Ga$_3$SiB$_3$O$_{11}$ (P1, #1), non-spin-polarized; r2SCAN; volume per atom: 10 Å³/atom
BrF (Cmc21); r²SCAN+rVV10; volume per atom: 22 Å³/atom
palladium titanium oxide PdTi$_3$O$_8$ (P2/m, #10); HSE06; volume per atom: 10 Å³/atom
yttrium platinum telluride Y$_2$Pt$_2$Te$_5$ (C2/m, #12), non-spin-polarized; r²SCAN+rVV10; volume per atom: 30 Å³/atom
gold tin oxide Au$_2$Sn$_2$O$_3$ (P2$_1$/c, #14); r²SCAN+rVV10; volume per atom: 15 Å³/atom
Ir$_2$SiO$_6$ (P2$_1$, #4); r2SCAN; volume per atom: 10 Å³/atom
calcium titanium oxide CaTi$_2$O$_4$ (I4$_1$/a, #88); r²SCANh; volume per atom: 12 Å³/atom [lab value: CaTi2O4 (Cmcm): volume = 10.87 Å³/atom (diffraction)]
Mg$_2$Sb$_2$O$_7$ (Fd$\bar{3}$m, #227), non-spin-polarized; r2SCAN; volume per atom: 12 Å³/atom
Ca2Fe2TaN5 (Pnnm); r2SCAN; volume per atom: 13 Å³/atom
CaScCF (P2/m); r2SCAN; volume per atom: 18 Å³/atom
ScHf3N5 (P-1); r2SCAN; volume per atom: 13 Å³/atom
Ti$_3$Nb$_2$Mn$_5$ intermetallic (R$\bar{3}$m, #166); r2SCAN; volume per atom: 15 Å³/atom
CaCdSe2 (Pmn21); r2SCAN; volume per atom: 28 Å³/atom
MoCs$_{10}$As$_{14}$O$_2$S$_2$I$_2$ (P1, #1); r2SCAN; volume per atom: 41 Å³/atom
Sc$_2$MgSiO$_6$ (Pbcm, #57), non-spin-polarized; r²SCAN+U; volume per atom: 11 Å³/atom
Mn$_5$SiB$_2$ (I4/mcm, #140); r2SCAN; volume per atom: 10 Å³/atom
hafnium palladium germanide Hf$_3$Pd$_4$Ge (Im$\bar{3}$m, #229); r²SCAN-L; volume per atom: 18 Å³/atom
rhodium tin germanide Rh$_2$Sn$_6$Ge (P$\bar{3}$m1, #164); r2SCAN; volume per atom: 24 Å³/atom
Ta$_2$RhZn intermetallic (P4/mmm, #123); r2SCAN; volume per atom: 16 Å³/atom
Ca2CuCoN2 (Pmmm); r2SCAN; volume per atom: 15 Å³/atom
Sr$_2$SbI (R$\bar{3}$m, #166); r2SCAN; volume per atom: 40 Å³/atom
manganese beryllium antimonide MnBe$_2$Sb (P2$_1$, #4); r²SCAN+rVV10; volume per atom: 15 Å³/atom
Cu$_2$AuSn intermetallic (Pmmn, #59); r2SCAN; volume per atom: 16 Å³/atom
osmium dinitride (R$\bar{3}$, #148); r2SCAN; volume per atom: 9 Å³/atom
ScGaO2 (R3m); r2SCAN; volume per atom: 15 Å³/atom
rhombohedral molybdenum disulfide; r²SCAN+D4; volume per atom: 18 Å³/atom [lab value: volume = 17.73 Å³/atom (diffraction)]
nickel indium oxide NiIn$_2$O$_4$ (Imma, #74); r²SCAN+U; volume per atom: 12 Å³/atom
manganese niobium nitride MnNb$_2$N$_3$ (Cmcm, #63); r2SCAN; volume per atom: 10 Å³/atom
barium silver oxide Ba$_2$Ag$_5$O$_6$ (P4/mmm, #123); r2SCAN; volume per atom: 16 Å³/atom
Be$_6$C$_2$O$_3$ (P1, #1), non-spin-polarized; r2SCAN; volume per atom: 9 Å³/atom
barium titanium phosphide BaTiP$_2$ (Pnma, #62); r2SCAN; volume per atom: 24 Å³/atom
TiIrO4 (P2/c); r2SCAN; volume per atom: 10 Å³/atom